Calculated properties

[rev-vdW-DF2] trigonal Mn₂PCl in P3m1, trigonal: average electron speed at the Fermi level = 1.566 10⁵ m/s, maximum local spin moment = 3.450 μB
[GFN1-xTB (tight binding)] cubic In₃BP₄ in P4̄3m, cubic: empirical-model Hv = 4.211 GPa, v_L (polycrystal) = 5.112 km s⁻¹, polycrystalline transverse sound velocity = 2.504 km s⁻¹, Debye temperature from elastic wave velocities = 297.2 K
[GLLB-SC] Zn2GeSiN4 in P21, +6.75% shear strain between [001] and [010]: theoretical band-gap energy = 4.0 eV
[PBEsol] rock-salt SnSe in Fm-3m, on the lattice of PbSe: K_0 = 40 GPa [experiment: unstrained SnSe (alpha-SnSe, GeS type, orthorhombic Pnma): bulk modulus = 31.1 GPa (synchrotron powder XRD in DAC)]
[GFN1-xTB (tight binding)] orthorhombic ordered AgCl₀.₆I₀.₄ in Immm, orthorhombic: electron effective mass = 0.53 mₑ
[HSE06@PBE] tetragonal KAgO in I4/mmm, tetragonal, shear strain of +1.5% between the [110] and [001] directions: theoretical band-gap energy = 3.0 eV
[MACE-MPA-0 (machine-learned potential)] tetragonal zirconium oxysulfide in P4̄m2, tetragonal: mean atomic volume = 19 Å^3/atom [experiment: ZrOS (P213): volume = 15.40 Å³/atom (diffraction)]
[PBE] monoclinic ordered Sc₀.₅In₀.₅N in C2/m, monoclinic: E_f = -0.7 eV/atom
[r2SCAN] cubic TiGa₃ in Pm3̄m, cubic, same cell size and shape as ScGa₃: theoretical band-gap energy = 0.0 eV [experiment: unstrained TiGa3 (tetragonal, I4/mmm): band gap = 0 eV (a metal, no gap)]
[PBEsol] PtNi7Ge7Si in Cm, +0.8% biaxial strain in the (001) plane: lattice constant a = 11.62 Å, unit cell dimension b = 6.964 Å, c lattice constant = 5.320 Å, ρ_calc = 8.811 g/cc, mean nearest-neighbour (NN) spacing = 2.335 Å, shortest Ge–neighbor distance in the first coordination shell = 2.312 Å
[LDA] monoclinic TiNbMo₂ in C2/m, monoclinic (remark: without LO-TO splitting): highest Γ-point phonon frequency = 268 cm⁻¹
[PBEsol] fluorite-type CoSi2 in Fm-3m, +0.8% biaxial strain in the (001) plane: mean atomic volume = 13 Å^3/atom [experiment: unstrained CoSi2 (Fm-3m): volume = 12.87 Å³/atom (diffraction)]
[r2SCAN] cubic rubidium hexafluorosilicate: mean atomic volume = 16 Å^3/atom
[PBE] rhombohedral Fe₄PtNi₂ in R3̄m, rhombohedral: E_f = 0.0 eV/atom
[revPBE] tetragonal GeSb₂Se₂Te₂ in I4̄m2, tetragonal: mean atomic volume = 31 Å^3/atom
[PBEsol+U] tetragonal manganese dioxide in P4₂nm, tetragonal, biaxial ε_∥ = -1.5%, (001) plane: maximum local spin moment = 2.971 μB [experiment: unstrained MnO2 (rutile, P42/mnm): ordered moment = 2.34 μB (for Mn, neutron scattering)]
[r2SCAN] orthorhombic Sr₂Zr₂OSe₅ in Amm2, orthorhombic, at a pressure of 1.5 GPa: theoretical band-gap energy = 0.4 eV
[PBE] Nb₂AlC MAX phase in P6₃/mmc, hexagonal: DOS near E_F (about ±0.2 eV) = 0.408 states/eV per atom
[PBEsol] D022 tantalum trialuminide, uniaxial strain ∥ [110]: +2%, transverse dimensions constant: DOS near E_F (about ±0.2 eV) = 0.164 states/eV per atom, average electron speed at the Fermi level = 3.414 10⁵ m/s, total energy per atom referenced to zero strain = 5.911 meV/atom, uniaxial stress (+ tensile, − compressive) = 5.875 GPa
[PET-OMat-S (machine-learned potential)] orthorhombic CrGeTe₂ in Pnnm, orthorhombic, biaxial ε_∥ = +0.8%, (001) plane: mean atomic volume = 26 Å^3/atom
[GFN1-xTB (tight binding)] monoclinic ZrSi₅N₈ in Pm, monoclinic: K_0 = 153 GPa
[PET-OMat-S+D3(BJ) (machine-learned potential)] tetragonal Ti₂CO₂ in I4̄m2, tetragonal, +2.4% (110) biaxial strain, out-of-plane dimension fixed: total energy per atom referenced to zero strain = 7.409 meV/atom, mean biaxial stress (tension positive) = 3.858 GPa
[PBEsol] tetragonal Ba₂SrTi₃O₉ in P4mm, tetragonal, biaxial ε_∥ = +2.4%, (001) plane: electron effective mass = 0.59 mₑ
[PBE] ZrGeO4 in I-4m2: K_0 = 160 GPa [experiment: ZrGeO4 (I41/a): bulk modulus = 238 GPa (high-pressure angle-dispersive powder X-ray diffraction)]
[HSE06@PBE] monoclinic Mg₃CdZn₂O₆ in Cm, monoclinic: theoretical minimum direct band gap = 3.147 eV
[PET-OMat-S (machine-learned potential)] NaCl-type lanthanum antimonide: K_0 = 50 GPa [experiment: bulk modulus = 71.5 GPa (powder, high-pressure X-ray diffraction)]
[PBE] hexagonal zinc selenide in P6₃mc, hexagonal, same cell size and shape as ZnS (remark: without LO-TO splitting): highest Γ-point phonon frequency = 264 cm⁻¹ [experiment: unstrained ZnSe (zinc blende, F-43m): highest zone-centre phonon = 205 cm⁻¹ (powder, 300 K, Raman scattering)]
[PBEsol] hafnium diselenide, isolated sheet: theoretical minimum direct band gap = 1.420 eV
[PBEsol] tetragonal Sc₅In₂N₇ in I4/mmm, tetragonal, at a pressure of 9 GPa: volume change = -4.003 %
[revPBE] hexagonal niobium phosphide in P6₃/mmc, hexagonal, initialized in the wurtzite phase (remark: doubtful): DOS near E_F (about ±0.2 eV) = 0.521 states/eV per atom, average electron speed at the Fermi level = 4.201 10⁵ m/s
[PBEsol] tetragonal WCoAl₂ in P4/mmm, tetragonal: K_0 = 198 GPa
[revTPSS] Pt8Ge3Si5 in Pm, +2% uniaxial strain along [100]: DOS near E_F (about ±0.4 eV) = 0.275 states/eV per atom